Calculated properties

DFT-PBEsol gives Y6UO12 in R-3 a calculated band gap of 1.99 eV.
DFT-r2SCAN gives ZrCoZn5 in P4/mmm, no. 123 (-2.4% biaxial strain in the (001) plane) a cell volume per atom of 15.4 Å^3/atom.
DFT-HSE06 gives BaCa5O6 in C2/m, no. 12 (+3% biaxial strain in the (001) plane, other dimensions held) a calculated direct band gap of 4.927 eV and an average in-plane stress (tensile positive) of 6.542 GPa.
DFT-HSE06 predicts that Al6PSb5 in Pmmm, no. 47 (at 4.5 GPa) has a D(E) averaged from about 0.4 eV below to about 0.4 eV above E_F of 0.383 states/eV per atom.
WC gives HfAuCuIn in F-43m, no. 216 (remark: doubtful: it includes the strain energy of another functional's geometry) an E_f of -0.31 eV atom⁻¹.
DFT-PBEsol gives CuCdGe2As4 in I-4, no. 82 a cell volume per atom of 23.0 Å^3/atom.
DD-PBE0 predicts that chalcopyrite-type CuPN2 (-2.4% uniaxial strain along [001]) has a strong-absorption onset (α = 10 μm⁻¹) of 4.556 eV, a spectral reflectance at 589 nm of 16.11 %, a n(589 nm) of 2.341, an optical constant k at λ = 589 nm of 0.000, a n(193 nm) of 2.550 and an optical constant k at λ = 193 nm of 0.924.
r²SCAN+D3(BJ) gives HgCl2 in Pnma, no. 62 a cell volume per atom of 26.8 Å^3/atom. Measurements on HgCl2 (Pnma) find a volume of 27.37 Å³/atom (diffraction).
MACE-MPA-0 (machine-learned potential) predicts that GeSe2 in I-42d, no. 122 (-1% biaxial strain in the (110) plane) has a cell volume per atom of 28.5 Å^3/atom.
DFT-r2SCAN predicts that RbNa2Bi in Pmmn, no. 59 has an E_f of -0.50 eV atom⁻¹.
DFT-HSE06 predicts that CuAgHgSnTe4 in I-4 has a calculated band gap of 0.27 eV.
GAM predicts that InSn3 in I-42d, no. 122 (remark: doubtful: the k-mesh, or the interpolation on it, may be too coarse) has a D(E) averaged from about 0.2 eV below to about 0.2 eV above E_F of 0.496 states/eV per atom.
PET-OMAD-S+D3(BJ) (machine-learned potential) predicts that CaGaAlSe2TeS in P1, no. 1 has an E_f of -0.99 eV atom⁻¹.
DFT-HSE06 gives MgGaScSe2STe in P1, no. 1 a mass density of 3.805 g/cm3, an average nearest-neighbour interatomic distance of 2.432 Å, a lattice parameter a of 5.670 Å, a b lattice parameter of 5.920 Å, a unit-cell parameter c of 7.139 Å and an average of the 4 shortest interatomic distances from the Sc site of 2.601 Å.
DFT-r2SCAN predicts that V2Cr3Ru in R-3m, no. 166 (on the lattice of Ta2Cr3Ru) has a calculated band gap of 0.00 eV.
DFT-PBEsol gives Ti4MoGeSi2 in Cmmm, no. 65 a cell volume per atom of 14.6 Å^3/atom.
PET-MAD-S 1.6 (machine-learned potential) predicts that Sn3Pb3C4Ge2 in Pmm2, no. 25 (-1% uniaxial strain along [100]) has a cell volume per atom of 21.2 Å^3/atom.
r²SCAN+D4 predicts that C4H5BrN2O in P-1, no. 2 has a calculated band gap of 4.17 eV.
DFT-HSE06 predicts that Li2TlCl5 in I4mm, no. 107 has a calculated band gap of 3.39 eV.
PET-OMat-S (machine-learned potential) predicts that Mo2Co5NiAl4 in I4/mmm, no. 139 has a lowest ω_opt(Γ) (< 0 if imaginary) of 136.3 cm-1.
DFT-PBEsol predicts that Sc7BiO4Se8 in I4mm, no. 107 (on the lattice of Sc7BiO4S8) has a calculated band gap of 0.00 eV.
DFT-PBEsol gives HfFeNi6 in P4/mmm (+2% uniaxial strain along [001]) a cell volume per atom of 11.6 Å^3/atom.
DFT-PBEsol gives MnPt14Sn in P4/mmm, no. 123 a magnetic moment of 0.27 μB/atom.
DFT-PBEsol gives Ta2Pd4Ag3 in C2/m a mass density of 13.19 g/cm3, an average nearest-neighbour interatomic distance of 2.738 Å, a lattice parameter a of 8.706 Å, a b lattice parameter of 3.914 Å, a unit-cell parameter c of 8.533 Å and a conventional unit-cell parameter β of 105.9 degrees.
optB88-vdW gives Hf2CoPd3Ge3 in Amm2, no. 38 (remark: doubtful: it includes the strain energy of another functional's geometry) an E_f of -0.49 eV atom⁻¹.
CHGNet 0.3.0 (machine-learned potential) predicts that CSi4 in Imm2, no. 44 (remark: doubtful: it relaxed to a cell whose proportions differ from the given one's by over 8%) has a cell volume per atom of 15.4 Å^3/atom.
PBEsol+D3(BJ) predicts that C4H10N12O8 in C2/c, no. 15 has a calculated direct band gap of 3.318 eV.
TASK gives ordered Mg0.25Hg0.5Zn0.25Te in Pmm2, no. 25 a calculated band gap of 1.33 eV.
LC-ωPBE predicts that BaPbSn2O6 in R32, no. 155 has a calculated band gap of 7.93 eV.
DFT-HSE06 gives Pb4H8N2S2 in C2/c, no. 15 (remark: doubtful) an average electron effective mass of 0.54 mₑ.
r²SCAN+rVV10 gives Mo2CrRuN4 in P3m1 (P3m1 order with 4% unlike pairs) a cell volume per atom of 9.5 Å^3/atom.
PET-MAD-S 1.6 (machine-learned potential) gives Au2CdSiSeTe3 in P1, no. 1 an E_f of -0.15 eV atom⁻¹.